Calculated properties

Task: estimate the DFT (PBEsol) result for ordered Ga₁.₅Al₀.₅O₃ [Cm] (+0.75% shear strain between [100] and [010]).
Answer: theoretical lowest direct bandgap 2.680 eV
When Ga1.5Al0.5O3 (alloy, monoclinic beta, C2/m) is measured, the band gap is 5.15 eV (film, XPS energy loss onset).

Q: What does DFT (PBE) give for SC16 AlAs?
A: The average volume per atom is 22 A^3/atom.
In the lab, AlAs (F-43m) shows a volume of 22.67 Å³/atom (diffraction).

Task: estimate the DFT (PBE) result for Zn4Se3Te [P3m1].
Answer: hole effective mass mh* harmonically averaged over directions 0.264 m_0

Task: estimate the DFT (PBEsol) result for ordered TiGe₀.₅Si₁.₅ [P2/c].
Answer: average volume per atom 14 A^3/atom

Task: estimate the DFT (PBEsol) result for Nb₂S₅ [P2/m] (at 3 GPa).
Answer: average volume per atom 23 A^3/atom

Task: estimate the DFT (PBEsol) result for Cu3Au-type TiPt₃.
Answer: lattice parameter a 3.898 Å, crystal density 17.75 g cm⁻³ and mean nearest-neighbour (NN) spacing 2.756 Å
In the lab, it shows a = 3.916 Å (experimental value quoted from earlier literature).

Q: What does DFT (PBEsol) give for marcasite-type OsP₂ [Pnnm] (+1% uniaxial strain along [100]) (remark: doubtful)?
A: The static dielectric constant ε0 is 30.

Task: estimate the DFT-LDA result for cubic Ag2O [Pn-3m] (remark: doubtful).
Answer: stiffness matrix element C11 99.46 GPa, stiffness matrix element C12 100.8 GPa and stiffness matrix element C44 -5.03 GPa